First-principles data

CdF2, sheet, +3% biaxial strain in its plane | PW91 | mh* (harmonic average over directions) 3.735 m₀ | E(ε) − E(0) 13.03 meV atom⁻¹ | average in-plane stress (tensile positive) 1.808 N/m
MgCdIn₄O₈ (space group F-43m, No. 216) | rSCAN (remark: doubtful: it includes the strain energy of another functional's geometry) | ΔHf -1.93 eV per atom
Al₆P₅As (space group P-4m2, No. 115), at 1 GPa | PBE | calculated Eg 1.45 eV
In₂GaAl₃N₆ (space group Cm, No. 8) | PBE | mean atomic volume 12.5 Å³ per atom
PdIrSi₂ (space group P2₁/m, No. 11) | PBE | ΔHf -0.65 eV per atom
P (space group Cmce) | LDA | mean atomic volume 16.9 Å³ per atom; vs experimental value: volume 19.03 Å³/atom (293 K, diffraction)
Cd₂ZnS₃ (space group I-4m2, No. 119) | PBE | Hill-averaged shear modulus GH 20.98 GPa | Young's modulus E in the Hill approximation 56.20 GPa | elastic tensor component C11 91.97 GPa | elastic tensor component C12 31.16 GPa | elastic tensor component C13 50.37 GPa
tantalum phosphide (space group P-6m2, No. 187) | PBEsol | mean atomic volume 15.5 Å³ per atom
Fe₃Co (space group Pm-3m, No. 221) | AM05 | net magnetization 2.35 μB/atom; vs experimental value: Fe3Co (phase not stated): saturation moment per atom 2.5 μB (approximate peak value of Fe-Co alloys near this composition)
calcium magnesium silicide (space group P4/nmm, No. 129) | PBEsol | bulk elastic modulus 51 GPa
NbW₃O₈ (space group Cm, No. 8) | PBEsol | ΔHf -2.01 eV per atom
WZ indium(III) arsenide | PET-OMat-S (machine-learned potential) (remark: without LO-TO splitting) | highest optical phonon frequency at Γ 199 cm^-1; vs experimental value: InAs (P63mc): highest zone-centre phonon 217.2 cm⁻¹ (nanostructure, 78 K, Raman scattering)